DFT results

Q: What does DFT-PBEsol give for Hg2PbSe2Te in #71?
A: The density is 9.403 g/cm³, the mean distance to the nearest neighbour is 2.837 Å, the lattice constant a is 4.114 Å, the lattice constant b is 6.243 Å, the lattice constant c is 12.29 Å and the mean distance from the Pb site to its 6 nearest neighbours is 3.027 Å.

Q: What does DFT-PBEsol give for Ti2Nb2CN3 in #47 (+2% (100) biaxial strain)?
A: The longest distance from Nb to its first shell of neighbours is 2.211 Å and the strain normal to the (100) plane is -1.191 %.

Q: What does DFT-PBEsol give for Sc2TeO6 in R-3?
A: The volume is 14.6 Å³ per atom.

Task: estimate the PET-MAD-S 1.6 (machine-learned potential) result for TaNbP2 in #44.
Answer: lowest optical phonon at the zone centre (negative if imaginary) 147.4 cm⁻¹

In the lab, GeO2 (P42/mnm) shows a band gap of 4.68 eV (rutile, 10 K, optical absorption).
Task: estimate the GW (G0W0 from PBE) result for rutile GeO2 in P42/mnm.
Answer: theoretical band gap 3.29 eV

Q: What does DFT-PBEsol give for wurtzite AlN in P63mc (+2% uniaxial strain along [0001], other dimensions held)?
A: The mean electron mass is 0.29 electron masses.

Task: estimate the PET-OMAD-S (machine-learned potential) result for Sc4InN5 in #166.
Answer: lowest optical phonon at the zone centre (negative if imaginary) 99.73 cm⁻¹

Task: estimate the DFT-PBEsol result for TaVN2 in P3m1.
Answer: energy of formation -1.11 eV per atom

Q: What does DFT-r2SCAN give for Mg14CdSb in #187 (remark: doubtful: the k-mesh, or the interpolation on it, may be too coarse)?
A: The lattice constant a is 6.338 Å and the lattice constant c is 10.21 Å.

Q: What does DFT-HSE06 give for Sc3InN4 in #123?
A: The theoretical band gap is 1.33 eV.

Task: estimate the vdW-DF-C09 result for boron nitride in #187.
Answer: elastic constant C33 53.43 GPa and elastic constant C44 10.32 GPa

Task: estimate the DFT-PBE result for Ca2SrZr3O9 in #123.
Answer: density 4.540 g/cm³, mean distance to the nearest neighbour 2.240 Å, lattice constant a 4.148 Å, lattice constant c 12.44 Å and mean distance from the Ca site to its 12 nearest neighbours 2.924 Å

Task: estimate the rev-vdW-DF2 result for ScB2N3 in #187.
Answer: volume 10.6 Å³ per atom

Task: estimate the PBE+U result for Eu2Re15Ge2 in #166.
Answer: lattice constant a 9.164 Å and lattice constant c 13.50 Å

Q: What does DFT-r2SCAN give for In3AsSb2 in #156 (remark: doubtful)?
A: The density of states within about 0.2 eV of the Fermi level is 0.019 states/eV per atom.

Q: What does GFN1-xTB (tight binding) give for a sheet of WS2 (+2.4% biaxial strain in its plane)?
A: The energy relative to the unstrained cell is 14.25 meV/atom and the mean in-plane stress, positive in tension is 3.058 N/m.

Task: estimate the DFT-PBEsol result for a 2D sheet of MoVS4 (-1.6% in-plane uniaxial strain perpendicular to the shortest lattice vector).
Answer: transverse strain in the plane 0.417 %

Task: estimate the DFT-r2SCAN result for Cs3TaO8 in #121.
Answer: mean electron mass 1.17 electron masses

Q: What does DFT-PBE give for Ge2HfN4 in #6 (+4.5% (010) biaxial strain)?
A: The mean electron mass is 0.27 electron masses.

Q: What does DFT-PBEsol give for Zn8S5Se3 in #156 (+3% biaxial strain in (0001), no Poisson relaxation)?
A: The energy relative to the unstrained cell is 17.68 meV/atom and the mean in-plane stress, positive in tension is 4.575 GPa.

Q: What does DFT-PBE give for Mo3ReS5Se3 in #156 (-1.6% (0001) biaxial strain)?
A: The theoretical band gap is 0.00 eV.

Q: What does PBE+U give for Cd3Mn2O7 in I4/mmm?
A: The largest spin moment on one atom is 2.970 μB.

Q: What does DFT-r2SCAN give for CSi3O8 in #156?
A: The volume is 15.0 Å³ per atom.

In experiments on NbN (Fm-3m), the shear modulus is 165 GPa (Voigt average of elastic constants measured by neutron scattering), the Young's modulus is 360 GPa (cubic, 298 K), the C11 is 608 GPa (295 K, neutron scattering), the C12 is 134 GPa (295 K, neutron scattering), the C44 is 117 GPa (295 K, neutron scattering) and the Poisson's ratio is 0.26 (sound velocity).
Q: What does PET-MAD-S 1.6 (machine-learned potential) give for NbN in Fm-3m?
A: The shear modulus (Hill average) is 74.43 GPa, the Young's modulus (Hill average) is 203.2 GPa, the elastic constant C11 is 560.5 GPa, the elastic constant C12 is 96.44 GPa, the elastic constant C44 is 26.06 GPa and the Poisson's ratio (Hill average) is 0.365.